BCsMo2O8 (P-3m1) / GGA-PBEsol / softest optical mode frequency at q = 0 (negative if unstable): -349.5 cm^-1 / mean high-frequency relative permittivity: 3.449 / long-wavelength refractive index n∞ averaged over polarisation directions: 1.857 / signed birefringence (nε − nω): -0.105
BaSrHf2O6 (Amm2) / GGA-PBE / enthalpy of formation: -3.3 eV/atom
GeN2Zn (P3m1) / PET-OMat-S+D3(BJ) (machine-learned potential) / volume per atom: 12 Å³ per atom; vs lab value: GeN2Zn (Pna21): volume = 11.40 Å³/atom (diffraction)
BiS3Sb, 2D sheet / GGA-PBE / ionization potential (IP): 5.9 eV
Lu4O12Ti3 (R-3), -3% biaxial strain in the (0001) plane / GGA-PBEsol (remark: doubtful) / mh* (harmonic average over directions): 1.699 m₀
Ag4Cd2PdZn (R-3m) / BLYP / volume per atom: 19 Å³ per atom
Bi2Te3 (R-3m), +1.2% biaxial strain in the (0001) plane / HSE06@PBE / calculated bandgap energy: 0.5 eV; vs lab value: unstrained Bi2Te3 (tetradymite-type, R-3m): band gap = 0.13 eV (300 K)
TlCaBr3 (Pm-3m) / HSE06@PBE / calculated bandgap energy: 4.3 eV
GeMgO3 (R32), -0.8% biaxial strain in the (11-20) plane / mBJ (remark: doubtful) / mh* (harmonic average over directions): 3.211 m₀
NiV2 (Fm-3m) / GGA-PBE (remark: without LO-TO splitting) / ω_max(Γ): 226 cm^-1
AlAsGaN (R3m) / GGA-PBE / D_calc: 4.747 g/cc / mean nearest-neighbour distance: 2.102 Å / a-axis length: 3.030 Å / cell parameter along the c axis: 24.49 Å
ordered Hf0.5Ti0.5O2 (P-4m2) / GGA-PBE / enthalpy of formation: -3.2 eV/atom; vs lab value: HfTiO4 (orthorhombic alpha-PbO2 type, disordered, Pbcn): formation enthalpy = -2034 kJ/mol (powder, 298 K, oxide-melt solution calorimetry with tabulated oxide enthalpies)
As4GaSc3 (P3m1) / PBE+rVV10L (remark: doubtful: the gap is so narrow that the bands may be crossed or inverted) / calculated lowest direct bandgap: 0.147 eV
3C-CSi (F-43m) / GGA-PBE / E − E(P63mc): 0.64 meV per atom
B1 InN / LDA / B0: 190 GPa; vs lab value: bulk modulus = 170 GPa
Fe3PtNi3 (R3m), -1.2% biaxial strain in the (0001) plane / GGA-PBE / volume per atom: 12 Å³ per atom
cubic O2Zr (Fm-3m), at 3 GPa / GGA-PBE / a-axis length: 5.101 Å / D_calc: 6.168 g/cc / mean nearest-neighbour distance: 2.209 Å; vs lab value: O2Zr (cubic, Fm-3m) at ambient pressure: density = 5.89 g/cm³ (single crystal, synthetic gem cubic zirconia); O2Zr (fluorite, Fm-3m) at ambient pressure: a = 5.07 Å
BFeNi (Fmmm), -3% biaxial strain in the (010) plane, other dimensions held / WC / density of states within about 0.2 eV of the Fermi energy: 0.875 states/eV per atom / electron spin polarization in an energy window around EF: -8.10 % / maximum site-projected spin moment: 1.500 μB
RbS2Y (R-3m), +2% biaxial strain in the (11-20) plane / GGA-PBE / out-of-plane strain normal to (11-20): -1.000 %
LaNbO6SrZn (F-43m) / HSE06@PBE / calculated lowest direct bandgap: 5.561 eV
ordered In0.75Ga0.125Al0.125N (Pm) / GGA-PBE (remark: doubtful: the gap is so narrow that the bands may be crossed or inverted) / calculated lowest direct bandgap: 0.034 eV
S2Zr (P2_1/c), +1.6% biaxial strain in the (010) plane, other dimensions held / GGA-PBEsol / calculated lowest direct bandgap: 0.916 eV
F2LuO2Y (R3m) / SevenNet-0 (machine-learned potential) / polycrystalline shear modulus in the Voigt-Reuss-Hill approximation: 62.93 GPa / E_VRH: 163.5 GPa / C11: 231.3 GPa / C12: 100.6 GPa / C13: 94.43 GPa / C33: 187.6 GPa
C4Nb2TaW (R3m) / GGA-PBE / a-axis length: 3.152 Å / cell parameter along the c axis: 30.84 Å / D_calc: 11.24 g/cc / mean nearest-neighbour distance: 2.214 Å